First-principles data

| crystal | space group | system | method | remark | result | experiment |
|---|---|---|---|---|---|---|
| In4AlAs5 | I-4 | Ga substituting for In, 1 in 16 | HISS | - | calculated widest gap near the Fermi level 1.384 eV; calculated gap between filled and empty levels 1.384 eV | - |
| CdZn5O6 | C222 | S substituting for O (next to 1 Cd and 3 Zn), 1 in 12 | r2SCAN | - | calculated widest gap near the Fermi level 0.781 eV; calculated gap between filled and empty levels 0.781 eV | - |
| Mg7BeC16 | Immm | intermediate pair | HISS | - | calculated widest gap near the Fermi level 4.196 eV; calculated gap between filled and empty levels 4.196 eV | - |
| RbSO4F | P-1 | - | PBE0 | - | calculated widest gap near the Fermi level 6.614 eV; calculated gap between filled and empty levels 6.614 eV | - |
| In5Ga3Te2Se6 | P3m1 | neutral In-on-Se antisite (site 5 of 6), 48-atom cell | HSE06+D3(BJ) | doubtful: a missing or small moment may come from starting with too little spin, or none | calculated widest gap near the Fermi level 0.398 eV; calculated gap between filled and empty levels 0.000 eV; net spin moment of the cell 0.000 μB; largest spin moment on one atom 0.000 μB | - |
| BeHgS2 | R3m | - | r2SCAN | - | calculated widest gap near the Fermi level 1.203 eV; calculated gap between filled and empty levels 1.203 eV | - |
| Ca3SiO | Imma | S substituting for O, 1 in 6 | PBEsol | - | calculated widest gap near the Fermi level 0.226 eV; calculated gap between filled and empty levels 0.226 eV | undoped Ca3SiO (Imma): band gap = 0.87 eV (powder, diffuse reflectance) |
| SrHfP2O8 | C2/m | neutral O interstitial, 36-atom cell | PBEsol | - | calculated widest gap near the Fermi level 3.970 eV; calculated gap between filled and empty levels 3.970 eV | - |
| rock-salt ZnO | - | vanadium on the Zn site, doped with 3.7% vanadium | BLYP | doubtful: the moment doesn't fit the electron count, so bands are partly filled on this k-mesh | calculated widest gap near the Fermi level 1.275 eV; calculated gap between filled and empty levels 0.000 eV | undoped ZnO (phase not stated): band gap = 3.35 eV (bulk literature value) |
| Mg7ZnO8 | Cm | S on the O site (site 3 of 8), substituted fraction x = 1/32 | HSE12 | - | calculated widest gap near the Fermi level 4.608 eV; calculated gap between filled and empty levels 4.608 eV | - |
| GaAlPAs | Pmm2 | - | rSCAN | - | calculated widest gap near the Fermi level 1.570 eV; calculated gap between filled and empty levels 1.570 eV | - |
| BaSr2GaO4F | I4/mcm | Se on the O site, substituted fraction x = 1/16 | ωB97X | - | calculated widest gap near the Fermi level 9.701 eV; calculated gap between filled and empty levels 9.701 eV | - |
| MgCd5Se2Te4 | P3m1 | neutral Se vacancy (site 2 of 2), supercell of 36 atoms | r2SCAN | - | calculated widest gap near the Fermi level 1.155 eV; calculated gap between filled and empty levels 1.155 eV | - |
| V2O5 | Fdd2 | - | HSE06 | doubtful: it relaxed to a cell whose proportions differ from the given one's by over 8% | calculated widest gap near the Fermi level 4.466 eV; calculated gap between filled and empty levels 4.466 eV | V2O5 (Pmmn): band gap = 2.23 eV |
| cubic Cu3N | - | - | r2SCAN50 | - | calculated widest gap near the Fermi level 3.405 eV; calculated gap between filled and empty levels 3.405 eV | optical gap = 1.92 eV (anti-ReO3, UV-vis absorption) |
| Sr2ZrPbO6 | P2_1/c | Bi on the Zr site, substituted fraction x = 1/4 | r2SCANh | doubtful: the cell isn't fully relaxed | calculated widest gap near the Fermi level 1.635 eV; calculated gap between filled and empty levels 0.535 eV; net spin moment of the cell 1 μB; largest spin moment on one atom 0.148 μB | - |
| CdZn5S4Te2 | P3m1 | - | rMS-RPBEl | - | calculated widest gap near the Fermi level 0.485 eV; calculated gap between filled and empty levels 0.485 eV | - |
| In2S5 | Cc | neutral S vacancy (site 3 of 5), supercell of 28 atoms | PBEsol | - | calculated widest gap near the Fermi level 1.029 eV; calculated gap between filled and empty levels 1.029 eV | - |
| SrGa4O7 | C2/c | - | HSE06 | - | calculated widest gap near the Fermi level 4.345 eV; calculated gap between filled and empty levels 4.345 eV | - |
| Cu2CrSe4 | - | Al on the Cu site in a sheet, substituted fraction x = 1/8 | HISS | doubtful | calculated widest gap near the Fermi level 0.642 eV; calculated gap between filled and empty levels 0.467 eV | - |
| wurtzite InAs | P6_3mc | - | LC-ωPBE | - | calculated widest gap near the Fermi level 5.367 eV; calculated gap between filled and empty levels 5.367 eV | InAs (wurtzite, P63mc): band gap = 0.48 eV (nanostructure, 10 K, polarized photocurrent spectroscopy) |
| glaserite-type K3YbV2O8 | - | neutral K vacancy (20-fold site), supercell of 28 atoms | optB86b-vdW+U+SOC | doubtful; 4f levels left out | calculated widest gap near the Fermi level 3.349 eV | - |
| Cu2ZnSiS4 | Pmn2_1 | I on the S site (site 1 of 3), doped with 6.25% iodine | DD-r2SCANH | doubtful | calculated widest gap near the Fermi level 1.268 eV | undoped Cu2ZnSiS4 (wurtz-stannite, Pmn21): band gap = 2.97 eV (300 K, indirect) |
| ZrSn4S6Se4 | P3m1 | N on the S site (site 4 of 6), substituted fraction x = 1/18 | HSE06+D3(BJ) | - | calculated widest gap near the Fermi level 1.136 eV; calculated gap between filled and empty levels 1.136 eV; net spin moment of the cell 1 μB; largest spin moment on one atom 0.778 μB | - |
| ScVO4 | P2/c | neutral vanadium-on-Sc antisite, supercell of 48 atoms | mBEEF | doubtful | calculated widest gap near the Fermi level 1.292 eV | undoped ScVO4 (I41/amd): optical gap = 3.49 eV (77 K, lowest band of the luminescence excitation spectrum) |
| Ga6P3As2Sb | Pm | neutral Ga vacancy (site 3 of 6), supercell of 24 atoms | HSE06 | doubtful | calculated widest gap near the Fermi level 0.233 eV | - |
| AlBP2 | Pmn2_1 | In on the Al site, substituted fraction x = 1/8 | PBEsol | - | calculated widest gap near the Fermi level 0.288 eV; calculated gap between filled and empty levels 0.288 eV | - |
| scheelite-type BaMoO4 | I4_1/a | - | HSEsol | - | calculated widest gap near the Fermi level 5.684 eV; calculated gap between filled and empty levels 5.684 eV | optical gap = 4.43 eV (at an unstated temperature, by optical absorption, on a single crystal) |
| TiPtS3Se | Cm | neutral S vacancy (site 2 of 3), supercell of 36 atoms | r2SCANh+SOC | - | calculated widest gap near the Fermi level 1.105 eV; calculated gap between filled and empty levels 1.105 eV | - |
| double perovskite Sr2AlTaO6 | Fm-3m | Ca on the Sr site, substituted fraction x = 1/8 | HSE06 | - | calculated widest gap near the Fermi level 5.269 eV; calculated gap between filled and empty levels 5.269 eV | - |
| TiVO4 | Pca2_1 | Cr on the vanadium site, doped with 12.5% chromium | PBEsol | doubtful | calculated widest gap near the Fermi level 0.241 eV | - |
| zinc-blende BN | - | neutral F in an interstitial position, supercell of 54 atoms | HSEsol | doubtful: a hybrid seldom loses a moment, so this one has probably kept a false state from its start | calculated widest gap near the Fermi level 3.632 eV; calculated gap between filled and empty levels 0.000 eV; net spin moment of the cell 0.000 μB; largest spin moment on one atom 0.000 μB | undoped BN (zincblende, F-43m): band gap = 6.4 eV (300 K) |